Y3MoN5 (Pnma); r2SCAN meta-GGA; density 5.24 g/cm³; energy above competing phases 1 meV/atom; cohesive energy 6.15 eV/atom
Nd6TcO12 (R-3); r2SCAN meta-GGA; volume 15 Å³ per atom
Ti4MnC3 (P63/mmc); r2SCAN meta-GGA; shear modulus 112 GPa; Young's modulus 265 GPa
Y2TiAl (P4/nmm); r2SCAN meta-GGA; density 4.06 g/cm³; energy above competing phases 104 meV/atom; cohesive energy 4.29 eV/atom; states at Fermi level 0.88 per eV per atom
Cu2NiCl6 (C2/m); r²SCAN+U; shear modulus 9 GPa; Young's modulus 23 GPa
AuSnF3 (P-1); r²SCAN+rVV10; volume 15 Å³ per atom
BaFeTe3 (Amm2); r2SCAN meta-GGA; formation energy -0.6 eV per atom
La2NbO4 (P4/mmm); r2SCAN meta-GGA; volume 16 Å³ per atom
RbTlFeCrVO5(PO4) (C2/m); r²SCAN+U; largest atomic moment 3.96 μB; magnetisation 0.00 T; lead of parallel spins over the best other order -29.8 meV per magnetic atom
ZrSe4 (P21/m); r²SCAN+rVV10; volume 26 Å³ per atom
Co2SbTe (P-6m2); r2SCAN meta-GGA; shear modulus 52 GPa; Young's modulus 129 GPa
CuWO4 (I41/a); r²SCAN+U; largest altermagnetic splitting 0.27 eV; mean altermagnetic splitting 0.045 eV; lead of the best altermagnetic order over the best other 0.3 meV per magnetic atom
Ca3FeO5 (P63/mmc), (10-10) surface; r2SCAN meta-GGA; ionization potential 5.2 eV
PtTiSF6 (C2); r²SCAN+U+rVV10; net magnetic moment 0.0 μB per atom
Hf3TiN5 (C2/m); r2SCAN meta-GGA; volume 11 Å³ per atom
RbAgSnBi2 (P-3m1); r²SCAN+rVV10; net magnetic moment 0.0 μB per atom
MnRhP (Pnma); r2SCAN meta-GGA; net magnetic moment 1.1 μB per atom [experiment: MnRhP (P-62m): saturation moment per atom 1.067 μB (single crystal, 2 K, SQUID magnetometry)]
La13Ti10OsO42 (R3); r²SCAN+U; volume 12 Å³ per atom
Ag4MnO3S (Pm); r²SCAN+rVV10; density 7.30 g/cm³; energy above competing phases 217 meV/atom; cohesive energy 3.83 eV/atom
Sc2SnSiSe6 (P-1); r²SCAN+rVV10; density 4.38 g/cm³; energy above competing phases 27 meV/atom; cohesive energy 4.50 eV/atom
Cs2MgNbTe4 (I-42m); r2SCAN meta-GGA; formation energy -0.9 eV per atom
PtGaAlO5 (Cc); r2SCAN meta-GGA; volume 10 Å³ per atom
InSnSiSb (Pm); r²SCAN+rVV10; volume 31 Å³ per atom
V2SiO4 (Pnma); r²SCAN+U; shear modulus 69 GPa; Young's modulus 178 GPa